DFT results

InGaAlP3 (Cm), (010) surface, 5.9 Å film; HSE06@PBE; theoretical bandgap: 1.2 eV
(001)-oriented monoclinic OsSbSe surface (P21/c, #14), thickness t = 8.9 Å; DFT (PBE); theoretical bandgap: 0.0 eV
monoclinic titanium ditelluride (C2/m, #12); DFT (LDA); theoretical bandgap: 0.0 eV; vs expt.: TiTe2 (P-3m1): band gap 0 eV (metallic, no gap)
monoclinic CGeSi2Sn (Cm, #8); DFT (r2SCAN); theoretical bandgap: 0.0 eV
(110)-oriented orthorhombic Ge2N2O surface (Cmc21, #36), thickness t = 19.7 Å; HSE06@PBE; theoretical bandgap: 3.5 eV
monoclinic ordered RbSn2Cl2.5Br2.5 (Cm, #8); DFT (PBEsol); theoretical bandgap: 2.5 eV
orthorhombic CdPt2Sr2 (Immm, #71); DFT (r2SCAN); theoretical bandgap: 0.0 eV
LiZn, (111) thin film, roughly 11 Å in thickness, outermost Li sites occupied by Cd; LDA (VWN); theoretical bandgap: 0.0 eV
ordered Al0.25Ga0.75N, two-dimensional (2D) nanosheet; DFT (r2SCAN); theoretical bandgap: 3.0 eV
monoclinic NbS4Sn (P2/m, #10), two-dimensional (2D) nanosheet, layer number N = 1; optB88-vdW; theoretical bandgap: 0.0 eV
(11-20)-oriented rhombohedral ordered Sc0.5Al0.5N surface (R-3m, #166), thickness t = 6.1 Å; DFT (PBE); theoretical bandgap: 1.3 eV
monoclinic FeNi (C2, #5); DFT (r2SCAN); theoretical bandgap: 0.0 eV
YSc2InN4 (I-4m2), (100) surface, 4.6 Å film; DFT (PBEsol); theoretical bandgap: 1.0 eV
rhombohedral CuOSY (R3m, #160); HSEsol; theoretical bandgap: 2.1 eV
Y3As2P (Immm); SCAN; theoretical bandgap: 0.0 eV
tetragonal yttrium oxychloride (P4/nmm, #129); DFT (LDA); theoretical bandgap: 4.7 eV
trigonal ordered Hg0.5Zn0.5Se (P3m1, #156); hybrid DFT (HSE06); theoretical bandgap: 0.8 eV
triclinic MoS8TaW2 (P1, #1); DFT (LDA); theoretical bandgap: 0.0 eV
Ga2CO (P3m1), (11-20) surface, 5.0 Å film; BLYP; theoretical bandgap: 0.0 eV
rhombohedral PbSe2SnTe (R3m, #160), two-dimensional (2D) nanosheet, 2L; rVV10; theoretical bandgap: 0.0 eV
(100)-oriented monoclinic Al4F3N3 surface (C2, #5), thickness t = 16.4 Å; DFT (r2SCAN); theoretical bandgap: 2.1 eV
(11-20)-oriented rhombohedral ordered In0.5Al0.5N surface (R3m, #160), thickness t = 5.0 Å; HSE06@PBE; theoretical bandgap: 1.5 eV; vs expt.: In0.5Al0.5N (alloy, wurtzite, P63mc): optical gap 2.56 eV (film, sputtered on sapphire, degenerate n-type 10^20-10^21 cm-3, Burstein-Moss shifted)
SiGe (Imm2); hybrid DFT (HSE06); theoretical bandgap: 1.0 eV; vs expt.: Si0.5Ge0.5 (alloy, amorphous): optical gap 1.43 eV (film, hydrogenated a-Si,Ge:H, about 50 at.% Ge, magnetron sputtered, Tauc plot)
Ruddlesden–Popper Cs2CdCl4 (I4/mmm); DFT (LDA); theoretical bandgap: 2.8 eV; vs expt.: Cs2CdCl4 (Ruddlesden-Popper n=1, I4/mmm): optical gap 4.91 eV (nanostructure, 11 nm, diffuse reflectance UV-vis)
(11-20)-oriented trigonal ordered Sn0.5Ge0.25Si0.25 surface (P3m1, #156), 6.3-Å-thick slab passivated with hydrogen; DFT (r2SCAN); theoretical bandgap: 1.9 eV
orthorhombic ordered Cs0.5Rb0.5BC7 (Imm2, #44); HSE06@PBE (remark: doubtful); theoretical bandgap: 0.7 eV
GaAl2N3 (P-3m1), (11-20) surface, 8.7 Å film; HSE06@PBE; theoretical bandgap: 1.7 eV; vs expt.: GaAl2N3 (alloy, P63mc): band gap 4.87 eV (film, optical transmittance and reflectance)
(10-10)-oriented 4H-zinc sulfide surface (P63mc, #186), thickness t = 16.7 Å; DFT (PBE); theoretical bandgap: 1.8 eV; vs expt.: bulk ZnS (4H, P63mc): band gap 3.85 eV
zinc-blende GaAs (F-43m); HSE06@PBE; theoretical bandgap: 0.9 eV; vs expt.: band gap 1.4 eV (300 K)
Ge3H, two-dimensional (2D) nanosheet, fluorine replacing the outermost hydrogen; DFT (PBE); theoretical bandgap: 0.0 eV
monoclinic ordered In0.5Al0.25Ga0.25P0.5As0.5 (Pm, #6); PBE0@PBE; theoretical bandgap: 1.8 eV
CuPt-ordered InAlP2 (R3m), (11-20) surface, 8.1 Å film; DFT (PBE); theoretical bandgap: 1.5 eV; vs expt.: In0.5Al0.5P (zincblende random alloy, F-43m): smallest direct gap 2.6 eV (film, low-temperature optical absorption)